Computed values

Calculations on the (001) surface plane of trirutile-type lithium hexafluorotitanate (thickness t = 13.6 Å) with DFT (r2SCAN) yield a calculated smallest direct gap of 5.166 eV. With DFT (PBE), we obtain for the (110) surface of CoNiCu in I4mm (5.2 Å film) a density of states within about 0.2 eV of the Fermi level of 1.171 states/eV per atom, a spin polarisation near the Fermi level of -75.37 % and a largest spin moment on one atom of 1.911 μB. With WC, we obtain for ScGa2AlO6 in R3, #146 a mean electron effective mass of 0.36 m_e. Calculations on a 2D sheet of BN (boron nitride) in P-6m2, #187 (number of layers: 2) with DFT (LDA) (remark: doubtful) yield an electron affinity of 1.83 eV. Experiment gives BN (cubic, F-43m) an electron affinity of -0.3 eV. Calculations on the (001) surface of fcc La in Fm-3m (7.7 Å film) with DFT (LDA) (remark: doubtful: it includes the strain energy of another functional's geometry) yield a surface energy of 0.82 J/m2. With DFT (r2SCAN), we obtain for W on the Nb site in Ti2TaNbRu4 in R-3m, #166 (1 out of 4) a substitution energy of 1.32 eV. With SCAN, we obtain for the (001) surface plane of anatase-type zirconia in I41/amd, #141 (thickness t = 5.3 Å) an electron affinity of 2.04 eV. When ZrO2 (phase not stated) is measured, the electron affinity is 2.5 eV. Calculations on the (110) surface plane of C (carbon) in Fd-3m, #227 (slab thickness 8.8 Å, H-passivated) with PBE0@PBE yield a calculated band gap of 3.50 eV. Measurements on bulk C (diamond, Fd-3m) find a band gap of 5.5 eV. Calculations on a neutral C vacancy (next to 4 Nb) in NbSiC2 in P3m1 (32-atom cell) with DFT (LDA) yield a mean outward shift of the defect site's first shell of neighbours of -0.197 Å and a largest shift of a host atom of 0.276 Å. With rev-vdW-DF2, we obtain for a 2D sheet of BiCrS2Br2 in Pmm2, #25 (number of layers: 2) a mean distance to the nearest neighbour of 2.592 Å, a height between the outermost atoms of 14.65 Å and a mean spacing of the layers of 8.355 Å. Calculations on Pb4Si4C5Ge3 in Pm, #6 with MACE-MPA-0 (machine-learned potential) yield a shear modulus (Hill average) of 23.71 GPa, a Young's modulus (Hill average) of 63.24 GPa, a highest zone-centre vibration of the computed cell of 602.9 cm⁻¹, a Poisson's ratio (Hill average) of 0.333, a longitudinal speed of sound in a polycrystal of 3.711 km/s and a transverse speed of sound in a polycrystal of 1.855 km/s. With PBE0@PBE, we obtain for the (11-20) surface plane of CaGaGeH in P3m1, #156 (thickness t = 4.2 Å) an ionization energy of 4.50 eV.